Compound; Space group; Functional; Result; experiment
CsHg₂Cl₅; C2/m, #12; an optimally tuned hybrid (PBE-based, with a spin-orbit correction); calculated E_g^dir − E_g (optimally tuned hybrid) 0.26 eV; -
Mn₅Fe₄Co₆Si₅; I4̄, #82; r²SCAN; formation energy from the elements -0.34 eV/atom; -
RbAu₂Br₇; C2/c, #15; r²SCAN+rVV10; volume 32.1 Å3/atom; -
Ba₃ZrO₅; Cm, #8; HSE; "calculated minimum direct energy gap 4.66 eV; ρ 5.87 g/cm3"; -
KAlC; P6₃/mmc, #194; r²SCAN; formation energy from the elements 0.22 eV/atom; -
NdIr₄B₄; P4₂/n, #86; GGA-PBE; volume 13.1 Å3/atom; volume = 12.81 Å³/atom (diffraction)
Y₃Al₅C₆; P3m1, #156; r²SCAN+D3; formation energy from the elements -0.46 eV/atom; -
BaMgTi₂O₆; P3̄1m, #162; r²SCAN; "ρ 4.12 g/cm3; E_compound − E_competing phases 91 meV atom⁻¹; atomization energy per atom 6.25 eV/atom"; -
HfZrNi; P4₂/mcm, #132; GGA-PBE; net magnetic moment μ 0.00 μB per atom; -
Ba₂V₃HP₆O₂₂; P1̄, #2; r²SCAN+U; "ρ 3.68 g/cm3; E_compound − E_competing phases -11 meV atom⁻¹"; -
Bi₃O₃(OH)Cl₂; P1, #1; r²SCAN; volume 19.3 Å3/atom; -
CdB2O3F2; P31m; r²SCAN+D4; net magnetic moment μ 0.00 μB per atom; -
Ca3Pd4B4C3; I4/mmm; r²SCAN+rVV10; volume 13.5 Å3/atom; -
MgTiH₄; P4/mmm, #123; r²SCAN; volume 8.0 Å3/atom; -
LaNiO₃; R3̄c, #167; r²SCAN; "max. atomic moment 0.98 Bohr magnetons; magnetisation μ_0M 0.21 T; magnitude of the spin polarization at the Fermi level 100 %; ferromagnetic stabilization energy relative to the lowest competing magnetic order 13 meV per magnetic atom"; -
cubic double perovskite NaBa₂OsO₆; -; r²SCAN; "max. atomic moment 0.44 Bohr magnetons; magnetisation μ_0M 0.08 T; magnitude of the spin polarization at the Fermi level 97 %; ferromagnetic stabilization energy relative to the lowest competing magnetic order 12 meV per magnetic atom"; saturation moment per atom = 0.02 μB (double perovskite)
Ca₄PtAu₂Pb; I4/mmm, #139; r²SCAN; volume 24.1 Å3/atom; -
MoPt₅Si; P4/mmm, #123; r²SCAN; formation energy from the elements -0.45 eV/atom; -
CuMnBr₄; P2/m, #10; r²SCAN+U; volume 26.6 Å3/atom; -
BaIr₄B₄; P4₂/n, #86; GGA-PBE; "elastic shear modulus 83 GPa; Young's modulus (Y) 221 GPa"; -
TlCl₂; I4̄2m, #121; the RPA on the volume (on PBEsol's orbitals); RPA equilibrium volume 33.48 Å3/atom; -
YPtCu₄; F4̄3m, #216; r²SCAN; "ρ 10.42 g/cm3; atomization energy per atom 4.64 eV/atom; density of states at the Fermi level 0.67 per eV per atom"; -
PaRuSbAs; P4/nmm, #129; GGA-PBE; formation energy from the elements -0.67 eV/atom; -
Ni3Cr2S6; R-3; r²SCAN+rVV10; formation energy from the elements -0.73 eV/atom; -